Formula	Symmetry	Case	Functional	Remark	Result	observed
KZn4As3 (potassium zinc arsenide)	P4/mmm	-	HSE06	-	calculated Eg 0.8 eV	-
Sc3Pd4Ge4	Immm	-	r²SCAN	-	heat of formation -0.9 eV/atom	-
Ti2Cl (titanium chloride)	R-3m	-	r²SCAN+rVV10	-	heat of formation -0.9 eV/atom	-
Tl2CdF4 (thallium cadmium fluoride)	C2/m	-	r²SCAN	-	cell volume per atom 19 Å³ per atom	-
K2V3O8 (potassium vanadium oxide)	P1	-	r²SCAN	the magnetic order is undecided	maximum local magnetic moment 0.63 μ_B; volume magnetization μ0M 0.06 T; energy of the lowest non-ferromagnetic order relative to the ferromagnetic state 0.0 meV per magnetic atom	K2V3O8 (P4bm): ordered moment = 0.72 μB (single crystal, for V, 1.6 K, single-crystal neutron diffraction)
LiAlSi2O6	C222	-	r²SCAN+D4	-	cell volume per atom 13 Å³ per atom	LiAlSi2O6 (C2/c): volume = 9.72 Å³/atom (diffraction)
MnSeO4	Cmcm	-	HSE06	-	calculated Eg 3.4 eV	-
ThMnCo4	Cmmm	-	r²SCAN	-	cell volume per atom 15 Å³ per atom	-
CdCl2-type cobaltous chloride	-	transition: Néel	r²SCAN+U+rVV10 fit to orders	-	Curie-Weiss temperature from energy mapping 28 K; spin-wave bandwidth from exchange constants fitted to magnetic orderings 10 meV; spin-wave velocity (total-energy mapping) 0.5 km/s	Curie-Weiss temperature = 38.1 K (CdCl2 type, magnetic susceptibility)
TlOCl (thallium(III) oxychloride)	Pmmn	-	rev-vdW-DF2	-	cell volume per atom 22 Å³ per atom	-
LaCu2AuSi (lanthanum copper gold silicide)	I4mm	-	r²SCAN	-	rigidity modulus 22 GPa; E-modulus 63 GPa	-
wurtzite beryllium monoxide	P63mc	-	PBEsol, quasi-harmonic to first order	-	orientationally averaged linear TEC α at T = 300 K (GGA-PBEsol) 4.9 ppm/°C; mean linear CTE (300–1000 K, PBEsol) 8.2 ppm/°C; average Grüneisen parameter at 300 K (PBEsol) 0.97	linear thermal expansion coefficient = 9 10⁻⁶/K (wurtzite, ceramic), Grüneisen parameter = 1.27